Calculated properties

[r2SCAN meta-GGA] Fe3Al (Fm-3m), -1% biaxial strain in the (111) plane: mean density of states in a window of roughly ±0.2 eV centred on EF = 0.919 states/eV per atom, avg. Fermi velocity vF = 3.048 10⁵ m/s, spin polarization around the Fermi energy = -63.51 %, maximum spin magnetic moment on a single atom = 2.633 μ_B; vs measured: unstrained Fe3Al (D03, Fm-3m): ordered moment 2.14 μB (for Fe, the other Fe site, not Fe1)
[MACE-MPA-0 (machine-learned potential)] Al3Cu2Pt3Ag (#25): E_f = -0.02 eV per atom
[r2SCAN meta-GGA] SnCoAu2 (#216): mean density of states in a window of roughly ±0.2 eV centred on EF = 0.293 states/eV per atom, avg. Fermi velocity vF = 8.299 10⁵ m/s, spin polarization around the Fermi energy = -21.83 %, maximum spin magnetic moment on a single atom = 1.972 μ_B
[HSE06+D3(BJ)] ZrW3S6Te2 (#44), uniaxial ε_[001] = +2%, ε⊥ = 0: mean density of states in a window of roughly ±0.4 eV centred on EF = 0.228 states/eV per atom, energy relative to the unstrained structure = 4.843 meV/atom, longitudinal stress in uniaxial tension (+) or compression (−) = 3.930 GPa
[r2SCAN+rVV10] TiWS2Se2 (#187), biaxially strained by +1.2% in the (0001) plane (remark: doubtful: the average over energy may be far from the value at the Fermi level itself, and can even change the other way): mean density of states in a window of roughly ±0.2 eV centred on EF = 0.469 states/eV per atom
[r2SCAN meta-GGA] Ti6CSe2 (C2/m): shortest Ti–neighbor distance in the first coordination shell = 2.136 Å, longest center-to-vertex distance in the Ti coordination polyhedron = 2.655 Å
[r2SCAN meta-GGA] WCo2Ge3 (#115), lattice parameters set to Co2WSi3 values: mean density of states in a window of roughly ±0.2 eV centred on EF = 0.092 states/eV per atom, Hill-averaged shear modulus GH = 86.76 GPa, VRH-averaged elastic modulus E = 235.0 GPa, stiffness matrix element C11 = 428.4 GPa, stiffness matrix element C12 = 182.1 GPa, stiffness matrix element C13 = 192.9 GPa
[HSE06+D3(BJ)] Sn2TaZrSe8 (#10): mean density of states in a window of roughly ±0.4 eV centred on EF = 0.138 states/eV per atom
[optPBE-vdW] BiInSe2 (#123): E_f = -0.35 eV per atom
[HSE06 hybrid DFT] ZnS (I4/m): calculated band gap Eg = 3.30 eV; vs measured: ZnS (sphalerite, F-43m): band gap 3.7 eV (0 K)
[DFT (PBEsol)] zirconium titanate (#113) (remark: doubtful): low-frequency dielectric constant = 201.1; vs measured: ZrTiO4 (alpha-PbO2 type, Pbcn): static permittivity 42.4 (ceramic, at 8.3 GHz)
[HISS] Ti5C4O (R-3m): calculated band gap Eg = 0.00 eV
[MACE-MPA-0 (machine-learned potential)] Hf2Nb2C3 (#160): stiffness matrix element C11 = 406.8 GPa, stiffness matrix element C12 = 137.8 GPa, stiffness matrix element C13 = 134.2 GPa, stiffness matrix element C33 = 352.1 GPa, stiffness matrix element C44 = -18.10 GPa
[GFN1-xTB (tight binding)] tungsten diselenide (#187), under 2 GPa: cell volume per atom = 18.8 A^3/atom; vs measured: WSe2 (P63/mmc) at ambient pressure: volume 20.15 Å³/atom (diffraction)
[rev-vdW-DF2] SnAsSe (Pnna): electron effective mass = 0.30 m₀
[r2SCAN meta-GGA] MnAg2GeS4 (#82), all spins aligned parallel: maximum spin magnetic moment on a single atom = 4.329 μ_B
[HSE06 hybrid DFT] AlCoPtMn (#216): E_f = -0.83 eV per atom
[r2SCAN meta-GGA] Sn2AuNi3 (#191) (remark: doubtful): mean density of states in a window of roughly ±0.2 eV centred on EF = 0.577 states/eV per atom
[HSE06 hybrid DFT] MgHg3CdTe5 (#160), under 1.5 GPa: calculated direct band gap = 0.597 eV
[r2SCAN meta-GGA] 4H-germanium (#194), sheared by +3% between the [11-20] and [1-100] axes: nearest-neighbor distance averaged over all atoms = 2.442 Å, shortest Ge–neighbor distance in the first coordination shell = 2.442 Å, longest center-to-vertex distance in the Ge coordination polyhedron = 2.474 Å
[r2SCAN meta-GGA] CdHg3Te4 (R3m): cell volume per atom = 35.5 A^3/atom
[DFT-LDA] MnTiAs (#189), UUD spin structure: spin polarization around the Fermi energy = 6.16 %, maximum spin magnetic moment on a single atom = 1.053 μ_B, ΔE vs. the calculation with initially parallel spins = -18.32 meV per Mn atom
[HSE06 hybrid DFT] Zn2Cd3STe4 (#8): lattice constant a = 14.66 Å, cell length b = 4.419 Å, c-axis length = 10.82 Å, D_calc = 5.494 g/cm^3, nearest-neighbor distance averaged over all atoms = 2.616 Å, β angle of the conventional unit cell = 119.4 deg
[r2SCAN meta-GGA] Sc5SiSeS3 (#8): lattice constant a = 11.90 Å, cell length b = 5.317 Å, c-axis length = 8.410 Å, D_calc = 3.773 g/cm^3, nearest-neighbor distance averaged over all atoms = 2.608 Å, β angle of the conventional unit cell = 134.9 deg
[DFT (PBEsol)] Rh2Cr (#8): mean bond length between the Rh site and its 12 nearest neighbours = 2.631 Å
[DFT-LDA] ZnRhF6 (P3) (remark: doubtful: it includes the strain energy of another functional's geometry): E_f = -2.13 eV per atom
[DFT (PBEsol)] Bi2ZrHf3As2 (#156): lowest optical phonon frequency at Γ (imaginary shown as negative) = 68.59 cm⁻¹
[HSE06 hybrid DFT] Mn4Pd4Fe (#12) (remark: not the ground state): magnetic moment = 2.38 μB per atom
[r2SCAN meta-GGA] NiFeNb (#28): D_calc = 8.647 g/cm^3, nearest-neighbor distance averaged over all atoms = 2.512 Å, lattice constant a = 4.842 Å, cell length b = 6.818 Å, c-axis length = 4.827 Å, mean bond length between the Fe site and its 6 nearest neighbours = 2.409 Å
[GFN1-xTB (tight binding)] 1T-TiS2 (P-3m1), -1% uniaxial strain along [0001] (remark: doubtful: it relaxed to a cell whose proportions differ from the given one's by over 8%): cell volume per atom = 17.2 A^3/atom; vs measured: unstrained TiS2 (P-3m1): volume 18.96 Å³/atom (diffraction)
[DFT (PBEsol)] AgTa2O6 (#2) (remark: doubtful: a missing or small moment may come from starting with too little spin, or none): mean density of states in a window of roughly ±0.2 eV centred on EF = 0.292 states/eV per atom
[r2SCAN meta-GGA] calcium pentafluoroaluminate (#71), lattice parameters set to CaCoF5 values (remark: doubtful): hole eff. mass (directional harmonic avg.) = 7.114 m₀